DFT results

With DFT (r2SCAN), we obtain for rhombohedral Cd2 Pb2 S3 Se1 (R-3m) a length of lattice vector a of 4.062 Å and a c-axis length of 40.15 Å.

With DFT (r2SCAN), we obtain for N$_\text{C}$ in trigonal Ti$_{2}$C (R-3m) (substitution level 1/12) a length of lattice vector a of 3.073 Å, a c-axis length of 14.45 Å, an average distance from the impurity site to the 6 nearest atoms of 2.086 Å and a per-atom volume change ΔV/V$_{0}$ of -0.462 %.

Calculations on triclinic Al2 Ga2 S1 Te5 (P1) with DFT (PBEsol) yield a length of lattice vector a of 4.051 Å, a b lattice parameter of 7.087 Å, a c-axis length of 11.01 Å, a density ρ of 4.891 g/cm^3, an average nearest-neighbor distance ⟨d$_{NN}$⟩ of 2.515 Å and an average distance d$_{avg}$ from S to the 3 nearest atoms of 2.368 Å.

Calculations on orthorhombic Cd5 Hg2 S6 Se1 (Imm2) with DFT (r2SCAN) yield a length of lattice vector a of 4.194 Å, a b lattice parameter of 4.195 Å and a c-axis length of 41.44 Å.

Calculations on tetragonal C7 Hf5 Zr2 (I4/mmm) with DFT (r2SCAN) yield a length of lattice vector a of 3.297 Å and a c-axis length of 32.61 Å.

With DFT (r2SCAN), we obtain for Ag$_\text{Cu}$ (next to 8 Al, 1 Cu and 5 Ir) in tetragonal Al8 Cu3 Ir2 Ni3 (P4mm) (substitution level 1/6) a length of lattice vector a of 4.154 Å, a c-axis length of 11.92 Å, an average distance from the impurity site to the 14 nearest atoms of 2.793 Å and a per-atom volume change ΔV/V$_{0}$ of 1.338 %.

Calculations on Ta substituting for Te in TeO3 (R-3c) (12.5% Ta) with DFT (r2SCAN) yield a length of lattice vector a of 4.991 Å, a c-axis length of 13.17 Å, an average distance from the impurity site to the 6 nearest atoms of 1.956 Å and a per-atom volume change ΔV/V$_{0}$ of 2.601 %.

With DFT (r2SCAN), we obtain for Ga substituting for Al in Ru2IrCuAl4 (P4/mmm) (1 in 16) a length of lattice vector a of 4.247 Å, a c-axis length of 5.880 Å, an average distance from the impurity site to the 14 nearest atoms of 2.760 Å and a per-atom volume change ΔV/V$_{0}$ of 0.116 %.

With DFT (r2SCAN), we obtain for Bi substituting for Ag (site 1 of 2) in 4H-Ag (P63/mmc) (1 in 48) a length of lattice vector a of 2.915 Å, a c-axis length of 9.544 Å, an average distance from the impurity site to the 12 nearest atoms of 3.000 Å and a per-atom volume change ΔV/V$_{0}$ of 1.501 %.

Calculations on a (100)-oriented film of Co2 Pt1 Si2 (ca. 13 Å thick, in the ordered crystal's own setting) with DFT (PBEsol) yield a length of lattice vector a of 2.660 Å, a b lattice parameter of 6.599 Å, an average nearest-neighbor distance ⟨d$_{NN}$⟩ of 2.341 Å and a thickness t measured between outermost atomic centres of 11.78 Å.

Calculations on Mo$_\text{Cr}$ in triclinic Cr1 S6 V2 (P-1) (substitution level 1/4) with rVV10 yield a length of lattice vector a of 3.265 Å, a b lattice parameter of 7.028 Å, a c-axis length of 7.785 Å, an average distance from the impurity site to the 6 nearest atoms of 2.461 Å and a per-atom volume change ΔV/V$_{0}$ of 1.722 %.

With DFT (r2SCAN), we obtain for Hg$_\text{Au}$ in monoclinic Al2 Au1 Cu3 (C2/c) (substitution level 1/8) a length of lattice vector a of 5.286 Å, a b lattice parameter of 5.285 Å, a c-axis length of 11.88 Å, an average distance from the impurity site to the 12 nearest atoms of 2.721 Å and a per-atom volume change ΔV/V$_{0}$ of 0.560 %.

With DFT (r2SCAN), we obtain for AgHg2TlS4 (I-42m) a length of lattice vector a of 5.940 Å and a c-axis length of 11.74 Å.

With DFT (r2SCAN), we obtain for cubic Al1 Ba2 O6 W1 (Fm-3m) a length of lattice vector a of 7.928 Å.

With DFT (r2SCAN), we obtain for monoclinic Mo5 Nb1 (C2/m) a length of lattice vector a of 9.509 Å, a b lattice parameter of 4.489 Å, a c-axis length of 5.500 Å, a density ρ of 9.924 g/cm^3, an average nearest-neighbor distance ⟨d$_{NN}$⟩ of 2.737 Å and a β angle of the conventional unit cell of 125.3 deg.

With DFT (r2SCAN), we obtain for Ga$_\text{Sn}$ in orthorhombic Cd3 O8 Sn2 Zn1 (Imm2) (substitution level 1/4) a length of lattice vector a of 6.295 Å, a b lattice parameter of 6.345 Å, a c-axis length of 9.203 Å, an average distance from the impurity site to the 6 nearest atoms of 2.045 Å and a per-atom volume change ΔV/V$_{0}$ of -2.183 %.

With DFT (r2SCAN), we obtain for LiTiPtAl (P4/nmm) a length of lattice vector a of 4.561 Å, a c-axis length of 5.781 Å, a density ρ of 7.646 g/cm^3, an average nearest-neighbor distance ⟨d$_{NN}$⟩ of 2.661 Å and an average distance d$_{avg}$ from Al to the 10 nearest atoms of 2.738 Å.

Calculations on rhombohedral Ca4 Ir1 O6 (R-3c) with DFT (r2SCAN) yield a length of lattice vector a of 9.322 Å and a c-axis length of 11.14 Å. Measurements on it find a = 9.303, c = 11.086 Å (rhombohedral K4CdCl6-type, single crystal, hexagonal setting, single-crystal X-ray diffraction).

With DFT (r2SCAN), we obtain for monoclinic Al2 Ga5 P7 (Cm) a length of lattice vector a of 16.83 Å, a b lattice parameter of 3.862 Å and a c-axis length of 9.455 Å.

With hybrid DFT (HSE06), we obtain for Ag$_\text{Mg}$ in cubic Mg6 O8 Sn1 (Fm-3m) (substitution level 1/24) a length of lattice vector a of 8.571 Å, an average distance from the impurity site to the 6 nearest atoms of 2.255 Å and a per-atom volume change ΔV/V$_{0}$ of 1.340 %.

Calculations on Au12Ge (Im-3) with DFT (r2SCAN) yield a length of lattice vector a of 7.748 Å.

With DFT (r2SCAN), we obtain for In3GaAl4As8 (Pm) a length of lattice vector a of 8.241 Å, a b lattice parameter of 4.122 Å and a c-axis length of 12.38 Å.

Calculations on S$_\text{O}$ (3-fold site) in orthorhombic Ag1 Al1 O2 (Pna2$_{1}$) (substitution level 1/16) with hybrid DFT (HSE06) yield a length of lattice vector a of 5.443 Å, a b lattice parameter of 7.109 Å, a c-axis length of 5.511 Å, an average distance from the impurity site to the 2 nearest atoms of 2.251 Å and a per-atom volume change ΔV/V$_{0}$ of 3.691 %.

With DFT (PBEsol), we obtain for FeCo8 (I4/mmm) a length of lattice vector a of 7.385 Å, a c-axis length of 3.474 Å, a density ρ of 9.245 g/cm^3, an average nearest-neighbor distance ⟨d$_{NN}$⟩ of 2.430 Å and a shortest interatomic contact of 2.423 Å.